Compound  Space group  System  Method  Remark  Result  measured
beta-cristobalite silicon dioxide  #122  -  PBEsol+D3(BJ)  -  elastic modulus C33 84.19 GPa; elastic modulus C44 21.86 GPa; VRH Poisson's ratio 0.078; longitudinal sound velocity vl (polycrystalline) 5.175 km s⁻¹; transverse elastic wave velocity in the polycrystal 3.500 km s⁻¹; Debye temperature from elastic wave velocities 467.4 K  SiO2 (amorphous): Poisson's ratio = 0.17 (glass), longitudinal speed of sound = 5950 m/s, or 5.95 km/s (approximate, in silica optical fiber), transverse speed of sound = 3764 m/s (293 K); SiO2 (low quartz, P3121): Debye temperature = 574 K (from elastic constants, from averaged shear and compressional velocities)
tetragonal Cd2Pt3Fe  #123  -  DFT (PBEsol)  without LO-TO splitting  highest-frequency Γ mode without LO–TO splitting 254 1/cm  -
Pd3Ni3GeSi5  P4mm  -3.6% uniaxial strain along [110]  DFT-LDA  -  calculated band gap 0.00 eV  -
orthorhombic Ga2CoO6  #58  ferromagnetic (001) sheets with alternating magnetization  optB88-vdW  -  magnetization M 0.00 Bohr magnetons per atom  -
orthorhombic TiLuNO2  #74  -  B1WC  -  calculated band gap 1.34 eV  -
tetragonal BiInSb2O8  #82  -  DFT (PBEsol)  -  formation energy from the elements -1.41 eV/atom  -
YNiCu  Pmma  -  DFT (PBEsol)  -  formation energy from the elements -0.31 eV/atom  -
tetragonal niobium monoselenide  #129  -  LAK  -  electronic DOS in a window of about ±0.2 eV centered on the Fermi energy 0.787 states/eV per atom  -
tetragonal Ni6AlZr  #123  -  r²SCAN+rVV10  -  formation energy from the elements -0.40 eV/atom  -
trigonal V2TiK6F18  #164  -  PBE+U  -  a 10.77 Å; lattice parameter c 4.903 Å  -
triclinic C17H15NO4  #1  at a pressure of 3 GPa  HSE06+D3  -  a 5.844 Å; lattice constant b 7.301 Å; lattice parameter c 7.514 Å; crystal density 1.632 g/cc; average nearest-neighbor distance 1.119 Å; minimum first-shell distance around O 0.973 Å  C17H15NO4 (P1): a = 6.472, b = 7.728, c = 7.996 Å (single crystal, 293.15 K, single-crystal X-ray diffraction, on the paper's own axes)
trigonal MnLaSbO6  #149  +2% equibiaxial strain in (0001)  mBEEF  -  magnetization M 0.33 Bohr magnetons per atom  -
rhombohedral TaRbCl6  #166  -  AM05  -  calculated band gap 2.68 eV  -
monoclinic C2H6Cd  #14  at a pressure of 4 GPa  PET-OMAD-S+D3(BJ) (machine-learned potential)  without LO-TO splitting  highest-frequency Γ mode without LO–TO splitting 3104 1/cm  -
monoclinic InAuNi4  #12  at a pressure of 2.5 GPa  vdW-DF-C09  -  mean atomic volume 12.9 Å^3/atom  -
tetragonal SnCo4Sc2Ge  #129  -  PET-OMat-S (machine-learned potential)  without LO-TO splitting  highest-frequency Γ mode without LO–TO splitting 311 1/cm  -
trigonal RhBaO6I  #149  -  DFT (PBEsol)  doubtful: two programs disagree under PBEsol  calculated min. direct gap 1.135 eV  -
rhombohedral YRuF6  #166  -  DFT (PBEsol)  -  magnetization M 0.12 Bohr magnetons per atom  -
tetragonal Zn4Au5Ge  #123  -  rev-vdW-DF2  -  electronic DOS in a window of about ±0.2 eV centered on the Fermi energy 0.234 states/eV per atom  -
Ba2IrPtSe6  Fm-3m  at 4 GPa  DFT (r2SCAN)  -  a 9.932 Å; crystal density 7.699 g/cc; average nearest-neighbor distance 2.684 Å; minimum first-shell distance around Pt 2.491 Å; longest Pt bond length in the first coordination shell 2.491 Å; volumetric strain -4.819 %  -
hexagonal Al3NiLu3Ge2  #189  -  DFT (PBEsol)  -  crystal density 8.397 g/cc; average nearest-neighbor distance 2.640 Å; a 6.757 Å; lattice parameter c 4.050 Å; mean Lu-site bond distance (CN = 11) 3.013 Å  -
monoclinic sodium octafluorotantalate  #15  -1% equibiaxial strain in (100)  GW (G0W0@PBE)  -  calculated band gap 9.06 eV  -
orthorhombic-I zirconium dioxide  -  -1.6% equibiaxial strain in (001)  PET-OMAD-S (machine-learned potential)  -  mean atomic volume 10.9 Å^3/atom  unstrained ZrO2 (P21/c): volume = 11.70 Å³/atom (diffraction)
monoclinic AlScHgSe2Te2  #5  at the lattice parameters of HgAlGaSe2Te2  DFT (r2SCAN)  -  effective mass of electrons 0.24 mₑ  -
hexagonal InTi4SiC2  #187  -  hybrid DFT (HSE06)  without LO-TO splitting  highest-frequency Γ mode without LO–TO splitting 651 1/cm  -
rhombohedral Mn3Mg4S6Se  #160  at the lattice parameters of Mg4Hg3S6Se  hybrid DFT (HSE06)  -  highest spin moment of any atom 4.552 μB  -
hexagonal Pd3Nb4  #191  -  r²SCAN+D3(BJ)-ATM  -  mean atomic volume 16.5 Å^3/atom  -
orthorhombic ordered HfBr2.5Cl0.5  #38  -  optB86b-vdW  doubtful: it includes the strain energy of another functional's geometry  formation energy from the elements -1.66 eV/atom  -
tetragonal Ti2FeGe2  #127  -  DFT-LDA  -  electronic DOS in a window of about ±0.2 eV centered on the Fermi energy 0.702 states/eV per atom; spin polarisation near the Fermi level -8.54 %; highest spin moment of any atom 1.006 μB; E_MAE (easy axis > 0) -0.009 meV/atom; MAE density (easy axis if positive) -0.101 MJ/m³; orbital part of the moment on the most strongly magnetic element 0.031 μB  -
CaInAlSe4  I-4  -2% biaxial strain in the (100) plane  DFT (PBEsol)  -  mean atomic volume 26.7 Å^3/atom  -
orthorhombic Pd2PtCo  #47  -  DFT (r2SCAN)  -  lowest optical-branch frequency at the BZ center (negative for an imaginary mode) 71.97 1/cm  -
Pb2Sn2MgS5  R3m  -  DFT-LDA  -  electronic DOS in a window of about ±0.2 eV centered on the Fermi energy 0.018 states/eV per atom  -